First-principles data

compound & space group & case & functional & average volume per atom [A^3/atom] & experiment \\
\hline
Li1 Pb1 Rh1 Ti1 & F-43m, no. 216 & - & DFT-HSE06 & 15.8 & - \\
Kr & P63/mmc, no. 194 & - & PET-MAD-S 1.6+D3(BJ) (machine-learned potential) & 47.0 & - \\
ordered Ta0.4Nb0.6 & I4/mmm, no. 139 & - & DFT-r2SCAN & 18.0 & - \\
Al1 Ga1 In1 Sb3 & Cm, no. 8 & uniaxial [001] strain of +3% & DFT-PBEsol & 30.9 & - \\
C6H12N2O8 & P-1 & - & HSE06+D3 & 8.8 & volume = 8.99 Å³/atom (120 K, diffraction) \\
Cu2 Ta1 W3 & Cmmm, no. 65 & - & optB88-vdW & 15.2 & - \\
Sc2ZrCo3 & P4/mmm & - & DFT-PBEsol & 15.0 & - \\
Li7 Nb12 S24 & P-1, no. 2 & - & DFT-HSE06 & 17.6 & - \\